{"formula": "spinel-type K2CdC4N4", "measured": "a = 12.866 Å (cubic)", "xc": "optB86b-vdW", "unit cell dimension a [Å]": 12.813}
{"formula": "SbAs", "sg": "R3m", "measured": "a = 4.066, c = 10.889 Å (single crystal, 295 K, single-crystal X-ray diffraction)", "xc": "PBE+D3", "unit cell dimension a [Å]": 4.063, "cell parameter along the c axis [Å]": 10.513}
{"formula": "B2 CdTm", "measured": "a = 3.663 Å (CsCl type, 298 K)", "xc": "r2SCAN", "unit cell dimension a [Å]": 3.668}
{"formula": "orthorhombic Pb3B3O10N", "sg": "Pnma", "measured": "a = 10.348, b = 7.891, c = 11.212 Å (293 K, diffraction, on the paper's own axes)", "xc": "HSE06", "unit cell dimension a [Å]": 10.516, "lattice constant b [Å]": 8.062, "cell parameter along the c axis [Å]": 11.224}
{"formula": "L21 MnRu2Si", "measured": "a = 5.887 Å (powder)", "xc": "optB88-vdW", "unit cell dimension a [Å]": 5.915}
{"formula": "SnNb2C MAX phase", "sg": "P63/mmc", "measured": "a = 3.24, c = 13.8 Å (MAX phase)", "xc": "PBEsol", "unit cell dimension a [Å]": 3.229, "cell parameter along the c axis [Å]": 13.771}
{"formula": "TaFe2", "sg": "P63/mmc", "measured": "a = 4.82 Å (hP12)", "xc": "optB86b-vdW", "unit cell dimension a [Å]": 4.722, "cell parameter along the c axis [Å]": 7.792}
{"formula": "cubic TiCu3LiS4", "sg": "P-43m", "measured": "a = 5.506 Å (single crystal, 293 K, single-crystal X-ray diffraction)", "xc": "B3LYP", "unit cell dimension a [Å]": 5.612}
{"formula": "rhombohedral SbI3", "measured": "a = 7.48 Å (BiI3 type)", "xc": "BEEF-vdW", "unit cell dimension a [Å]": 7.779, "cell parameter along the c axis [Å]": 22.387}
{"formula": "monoclinic AlCl3", "sg": "C2/m", "measured": "a = 5.914, b = 10.234, c = 6.148 Å (diffraction structure refinement, on the paper's own axes)", "xc": "B3LYP", "remark": "it relaxed far from the starting structure", "unit cell dimension a [Å]": 6.063, "lattice constant b [Å]": 10.500, "cell parameter along the c axis [Å]": 9.986, "∠(a, c) [°]": 100.38}
{"formula": "monoclinic MgSrF4", "sg": "P21", "xc": "rVV10", "unit cell dimension a [Å]": 7.528, "lattice constant b [Å]": 17.042, "cell parameter along the c axis [Å]": 7.852, "∠(a, c) [°]": 104.98}
{"formula": "YMnO3", "sg": "P63cm", "measured": "a = 6.139, c = 11.39 Å (hexagonal)", "xc": "revPBE+D3", "unit cell dimension a [Å]": 6.106, "cell parameter along the c axis [Å]": 11.502}